| Formula | Space group | Case | Functional | Remark | Result | expt. |
|---|---|---|---|---|---|---|
| Ba2ZrTiO6 | Amm2, #38 | - | GLLB-SC | - | computed band gap 5.11 eV | Ba2ZrTiO6 (alloy, Pm-3m): band gap 3.3 eV (diffuse reflectance) |
| CoAgCu2Al6 | P3m1, #156 | +6.75% shear strain between [1-100] and [11-20] | PBEsol | - | computed band gap 0.00 eV | - |
| MnFe6Pt | P4/mmm, #123 | - | PBE | - | formation energy -0.02 eV per atom | - |
| MgCd2SeTe2 | P3m1 | - | PBE | - | volume 33.3 Å³ per atom | - |
| MnFeCo2 | I-4m2, #119 | - | MEAM (force field) | not the ground state | volume 11.5 Å³ per atom | - |
| antimony sulfide bromide | Pnma, #62 | on the lattice of SbSI | HSE06@PBE | - | computed band gap 2.39 eV | unstrained SbSBr (Pnma): band gap 2.2 eV |
| AgCdN | P63/mmc, #194 | - | PBEsol | doubtful | lattice constant c 7.234 Å | - |
| SrCaMn2Bi4 | P4mm, #99 | +1.2% uniaxial strain along [100] | PBEsol | not the ground state | volume 27.4 Å³ per atom | - |